OFR2 gives an In_Ca center in monoclinic CaScAuSe3 in P2_1/m (1 in 4) (remark: doubtful: it includes the strain energy of another functional's geometry) an energy of substitution of 3.52 eV. Experiment gives NaCrSe2 (R-3m) a saturation moment per atom of 0.75 μB (single crystal, in a saturating field, 2 K, SQUID magnetometry). DFT-PBEsol gives rhombohedral NaCrSe2 in R3m a magnetization M of 0.75 μB per atom. revM11 predicts that triclinic HfZrMoO6 in P1 has a largest on-site spin moment of 1.757 μB. DFT-r2SCAN gives tetragonal Rb2NiF5 in P4/mmm a largest on-site spin moment of 0.912 μB. DFT-r2SCAN gives monoclinic Sr2Pd4BiSb in C2/c an electronic density of states near the Fermi level (within about 0.4 eV) of 0.416 states/eV per atom and an E_mix (ref. SrPd2Bi and SrPd2Sb, both Pmmn) of -0.730 meV atom⁻¹. DFT (LDA) gives trigonal GaAl2P3 in P31m a theoretical largest spacing between adjacent energy levels near the Fermi level of 1.547 eV and a theoretical HOMO-LUMO gap of 1.547 eV. BEEF-vdW gives a Sn_In center in cubic Mg7In in Fm-3m (1 in 8) an electronic density of states near the Fermi level (within about 0.4 eV) of 0.425 states/eV per atom. rev-vdW-DF2 predicts that orthorhombic UFe2CSi in Cmcm has an electronic density of states near the Fermi level (within about 0.4 eV) of 1.318 states/eV per atom, a spin polarisation near the Fermi level of 15.78 % and a largest on-site spin moment of 0.747 μB. DFT-r2SCAN gives a Sn_Al center in hexagonal close-packed Al (1 in 48) (remark: doubtful) an energy of substitution of 1.18 eV. BEEF-vdW predicts that hexagonal Ti2In in P6_3/mmc has an electronic density of states near the Fermi level (within about 0.4 eV) of 1.284 states/eV per atom. DFT-PBEsol gives the (010) orthorhombic V3W3Cr2 surface in Immm (4.3 Å film) a workfunction of 4.74 eV. DFT-HSE06 gives the (100) monoclinic ordered TlBr0.8I0.2 surface in C2/m (20.3 Å film) an ionization energy of 5.78 eV. DFT-HSE06 predicts that the (100) surface of YScCr2O8 in I-4m2 (6.9 Å film) has an electron affinity of 4.73 eV. Measurements on CaTa2O6 (Pnma) find a volume of 12.41 Å³/atom (diffraction). DFT-HSE06 predicts that monoclinic CaTa2O6 in C2/m has a mean atomic volume of 13.8 Å³ per atom. DFT-r2SCAN gives the (110) monoclinic Ba3Au4Cu2 surface in C2/m (8.5 Å film) an electronic density of states near the Fermi level (within about 0.2 eV) of 0.369 states/eV per atom. DFT-r2SCAN gives a Mg_Rh center in tetragonal Ti2Rh in I4/mmm (1 in 9) a unit-cell edge length a of 3.062 Å, a lattice parameter c of 9.879 Å, an average bond length at the dopant site (8 nearest neighbors) of 2.733 Å and a ΔV_atom/V_atom of 1.569 %. DFT-HSE06 gives tetragonal CaPb4TeSe4 in I4/m an E_form of -0.87 eV atom⁻¹. DFT-PBEsol gives a V_Te[0] center (next to 3 Hf) in a sheet of Hf2TiTe6 (27-atom cell) an electronic density of states near the Fermi level (within about 0.4 eV) of 0.528 states/eV per atom. DFT-r2SCAN gives the (10-10) hexagonal GdPt2In surface in P6_3/mmc (7.9 Å film) an electronic density of states near the Fermi level (within about 0.2 eV) of 0.467 states/eV per atom, a spin polarisation near the Fermi level of 1.60 % and a largest on-site spin moment of 6.882 μB. DFT-PBEsol predicts that In substituting for Zn (next to 4 Al and 8 Pt) in Pt4Zn3Al in C2/m (1 in 12) (remark: doubtful) has an electronic density of states near the Fermi level (within about 0.4 eV) of 0.192 states/eV per atom. vdW-DF2 predicts that monoclinic ordered AgCNTe0.75S0.25 in Pm (remark: doubtful: it includes the strain energy of another functional's geometry) has an E_mix (ref. AgCNS and AgCNTe, both Pnnm) of 8.398 meV atom⁻¹. TASK predicts that tetragonal Rb4IrO4 in I4/m (remark: not the ground state) has a largest on-site spin moment of 1.736 μB. r2SCAN+SOC gives the (110) surface of Ti4Ta4W3 in C2/m (13.4 Å film) an electronic density of states near the Fermi level (within about 0.2 eV) of 1.115 states/eV per atom. MACE-MPA-0 (machine-learned potential) predicts that a Ni_Y[0] center in rhombohedral YNiCuZn in R3m (32-atom cell, from the pure elements) has a formation energy E_f of 2.73 eV. DFT-PBEsol gives tetragonal V4SbSe8 in I-4m2 an electronic density of states near the Fermi level (within about 0.4 eV) of 0.619 states/eV per atom, a spin polarisation near the Fermi level of -9.92 % and a largest on-site spin moment of 0.855 μB. DFT-r2SCAN gives a V_Ga[0] center (site 1 of 2) in triclinic CaGa4 in P-1 (25-atom cell, Ga-rich) a formation energy E_f of 0.63 eV. GAM predicts that the (110) surface of PdAg2F5 in C2/c (9.6 Å film) has a theoretical band gap of 0.19 eV. DFT-r2SCAN predicts that a Rb_Sr center in monoclinic ordered SrZr0.5Ti0.5O3 in C2/m (1 in 6) has an energy of substitution of 5.13 eV. DFT-HSE06 gives the (110) surface of Hf5Fe4Ga in P4/mmm (8.8 Å film) a theoretical band gap of 0.00 eV. SevenNet-0 (machine-learned potential) gives a neutral H vacancy (site 2 of 3) in Rb4KH5 in R-3m (40-atom cell, from the pure elements) a formation energy E_f of 0.33 eV. WC gives cubic PtIn2 in Fm-3m an electronic density of states near the Fermi level (within about 0.4 eV) of 0.359 states/eV per atom. DFT-PBEsol gives the (010) orthorhombic SrS3 surface in Aea2 (8.1 Å film) an ionization energy of 5.03 eV.